| Formula | Symmetry | Case | Theory | Volume [Å³/atom] | experiment |
|---|---|---|---|---|---|
| orthorhombic ordered InSb₀.₂₅As₀.₇₅ | Cmmm, orthorhombic | - | DFT (PBE) | 25.1 | - |
| trigonal ordered Si₀.₅Sn₀.₅ | P3m1, trigonal | under biaxial strain of -0.5% in the (0001) plane | DFT-LDA | 25.6 | - |
| tetragonal ZrNbCN | P4/mmm, tetragonal | uniaxial strain ∥ [001]: -0.5% | vdW-DF-cx | 11.6 | - |
| monoclinic W₃Ge₂Si₄ | Cm, monoclinic | under biaxial strain of +1.5% in the (100) plane | PET-OMat-S (machine-learned potential) | 14.6 | - |
| hexagonal NiPdAs (nickel palladium arsenide) | P6̄2m, hexagonal | - | DFT (PBE) | 14.3 | - |
| hexagonal LiVNBr | P6̄m2, hexagonal | - | PBE+D3(BJ) | 12.4 | - |
| 4H-SiC | P6₃mc, hexagonal | under 5 GPa pressure | vdW-DF | 10.6 | SiC (R3m) at ambient pressure: volume 10.33 Å³/atom (diffraction) |
| trigonal SrZn₂P₂ (strontium zinc phosphide) | P3̄m1, trigonal | - | DFT (PBEsol) | 19.9 | - |